First-principles data

* vacancy-ordered double perovskite Rb2SnCl6: GW (G0W0 from PBE) computed VBM–CBM gap 5.08 eV [measured: optical gap = 4.42 eV (powder, diffuse reflectance)]